| Formula | Space group | System | Functional | Remark | top zone-centre optical mode [1/cm] | lab value |
|---|---|---|---|---|---|---|
| MgZnNF | P-6m2 | -1% biaxial strain in the (0001) plane | PBEsol | without LO-TO splitting | 455 | - |
| Al3 C3 Sc1 | P63/mmc | +0.5% uniaxial strain along [0001] | CHGNet 0.3.0 (machine-learned potential) | without LO-TO splitting | 689 | - |
| ordered Cd0.5Zn0.5S | P-4m2 | - | MACE-MPA-0 (machine-learned potential) | without LO-TO splitting | 288 | - |
| Nb2 Se5 | I4/mmm | - | PBE | without LO-TO splitting | 300 | - |
| MoSe2 (molybdenum diselenide) | - | 2D form | PBE | without LO-TO splitting | 342 | - |
| Al1 As3 Ga1 In1 | Cm | - | PET-OMat-S+D3(BJ) (machine-learned potential) | without LO-TO splitting | 350 | - |
| Al1 In2 P3 | I-4m2 | - | PBEsol | without LO-TO splitting | 406 | - |
| zinc-blende gallium arsenide | F-43m | - | TPSS | without LO-TO splitting | 254 | highest zone-centre phonon = 267.5 cm⁻¹ (zone-centre TO phonon) |